{"formula": "Zr2VMoGa2", "sg": "P-4m2, #115", "xc": "r²SCAN", "cell volume per atom [Å3/atom]": 17.4}
{"formula": "SrAg2SiS4", "sg": "I222", "xc": "PET-OMat-S (machine-learned potential)", "G_VRH [GPa]": 16.34, "Young's modulus (Voigt–Reuss–Hill average) [GPa]": 43.51, "VRH Poisson's ratio": 0.331, "polycrystalline P-wave velocity [km s⁻¹]": 3.905, "transverse acoustic velocity v_T in polycrystalline form [km s⁻¹]": 1.961, "θ_D from elastic constants [K]": 232.1}
{"formula": "BaMnZnF6", "sg": "P312, #149", "xc": "rMS-RPBEl", "net magnetization [μ_B/atom]": 0.56}
{"formula": "ZnCdHg2SeTe3", "sg": "Pmm2", "xc": "M05-2X", "theoretical band gap [eV]": 3.03}
{"formula": "Sc2CS", "sg": "P63/mmc, #194", "xc": "vdW-DF-cx", "formation energy per atom [eV/atom]": -1.57}
{"formula": "CaMgZn", "sg": "I4mm, #107", "xc": "HSE", "remark": "doubtful: it relaxed to a cell whose proportions differ from the given one's by over 8%", "bulk modulus B_0 [GPa]": 34}
{"formula": "CaCrOTe", "sg": "Pmn21", "xc": "r²SCAN", "theoretical band gap [eV]": 0.00}
{"formula": "MgMnPt2", "sg": "Pmmm, #47", "case": "under 4.5 GPa pressure", "xc": "r²SCAN", "a [Å]": 3.484, "cell length b [Å]": 4.116, "lattice constant c [Å]": 4.117, "mass density [g/cm³]": 13.20, "average nearest-neighbor distance [Å]": 2.696, "minimum first-shell distance around Pt [Å]": 2.696}
{"formula": "orthorhombic molybdenum monoboride", "case": "biaxially strained by +3.6% in the (100) plane", "xc": "MACE-MPA-0 (machine-learned potential)", "remark": "without LO-TO splitting", "highest optical phonon frequency at Γ [1/cm]": 575}
{"formula": "LuZnPO", "sg": "R-3m, #166", "case": "[1-100] axis strained uniaxially by -0.8%", "xc": "r²SCAN", "lattice constant c [Å]": 29.90, "mass density [g/cm³]": 7.611, "average nearest-neighbor distance [Å]": 2.268, "minimum first-shell distance around P [Å]": 2.336, "longest P–neighbour distance in the first coordination sphere [Å]": 2.549, "⟨ε_⊥⟩ [%]": 0.213}
{"formula": "VCuNi", "sg": "P-6m2, #187", "xc": "r2SCAN+rVV10", "theoretical band gap [eV]": 0.00}
{"formula": "AgPdCuSn", "sg": "I-4m2, #119", "xc": "HSE", "remark": "without LO-TO splitting", "highest optical phonon frequency at Γ [1/cm]": 171}
{"formula": "SnTi2Te6", "sg": "P-31m", "xc": "HSE06+D3(BJ)", "electronic DOS in a window of about ±0.2 eV centered on the Fermi energy [states/eV per atom]": 0.403}
{"formula": "TaNi", "sg": "P4/nmm, #129", "xc": "HSE", "softest optical mode frequency at q = 0 (negative if unstable) [1/cm]": 145.4}
{"formula": "YLuO2H2", "sg": "P-4m2, #115", "xc": "vdW-DF2", "electron band mass [m₀]": 0.75}
{"formula": "FrLuSe2", "sg": "R-3m, #166", "case": "biaxially strained by +1.6% in the (10-10) plane", "xc": "r²SCAN", "cell volume per atom [Å3/atom]": 32.8}
{"formula": "PbGeTe4", "sg": "I422, #97", "xc": "LDA+SOC", "electronic DOS in a window of about ±0.2 eV centered on the Fermi energy [states/eV per atom]": 0.219}
{"formula": "NaLi2BrI2", "sg": "I4/mmm, #139", "case": "under 1 GPa pressure", "xc": "GGA-PBEsol", "cell volume per atom [Å3/atom]": 24.9}
{"formula": "Ba4As2HBr", "sg": "R-3m, #166", "case": "biaxially strained by +1.5% in the (0001) plane", "xc": "r²SCAN", "remark": "without LO-TO splitting", "highest optical phonon frequency at Γ [1/cm]": 593}
{"formula": "CoPdAgIn", "sg": "Pmmm, #47", "xc": "vdW-DF-C09", "remark": "doubtful: it relaxed to a cell whose proportions differ from the given one's by over 8%", "net magnetization [μ_B/atom]": 0.25}
{"formula": "Sn3As2P", "sg": "C2/m, #12", "xc": "PET-OMat-S (machine-learned potential)", "remark": "doubtful: it includes the strain energy of another functional's geometry", "formation energy per atom [eV/atom]": -0.01}
{"formula": "CaVMnP2", "sg": "I-4m2, #119", "xc": "MACE-MPA-0 (machine-learned potential)", "remark": "doubtful: it relaxed to a cell whose proportions differ from the given one's by over 8%; without LO-TO splitting", "highest optical phonon frequency at Γ [1/cm]": 316}
{"formula": "Ga2Al2N3P", "sg": "Pmm2, #25", "xc": "HSE", "theoretical direct gap E_g,dir [eV]": 0.590}
{"formula": "spinel magnesium indium selenide", "xc": "HSE", "theoretical band gap [eV]": 1.82}
{"formula": "Al4NP3", "sg": "R3m", "xc": "r2SCAN-L", "theoretical band gap [eV]": 0.76}
{"formula": "La2Co4Si3Ge", "sg": "Amm2", "xc": "GGA-PBEsol", "remark": "doubtful: it relaxed to a cell whose proportions differ from the given one's by over 8%", "cell volume per atom [Å3/atom]": 15.8}
{"formula": "MgHgO2", "sg": "Pmmn", "xc": "GGA-PBEsol", "remark": "doubtful: two programs disagree under PBEsol; without LO-TO splitting", "highest optical phonon frequency at Γ [1/cm]": 577}
{"formula": "CuAl7", "sg": "P4/mmm, #123", "xc": "r2SCAN+SOC", "cell volume per atom [Å3/atom]": 15.3}
{"formula": "dititanium carbide (Ti2C)", "sg": "Fd-3m, #227", "xc": "HSE", "remark": "doubtful: it includes the strain energy of another functional's geometry", "formation energy per atom [eV/atom]": -0.79}
{"formula": "ScCo2Sn", "sg": "Fm-3m", "xc": "MS2", "electronic DOS in a window of about ±0.2 eV centered on the Fermi energy [states/eV per atom]": 0.443, "average Fermi velocity [10⁵ m/s]": 4.074, "spin polarization near the Fermi level [%]": 28.34, "largest on-site spin moment [μ_B]": 0.826, "measured": "ordered moment 0.55 μB (for Co, magnetization at 5 K)"}
{"formula": "Ta6CN5", "sg": "R32", "xc": "r2SCAN+rVV10", "theoretical band gap [eV]": 0.00}
{"formula": "BaPbSe2", "sg": "P63/mmc, #194", "xc": "DFT-LDA", "electron band mass [m₀]": 0.21}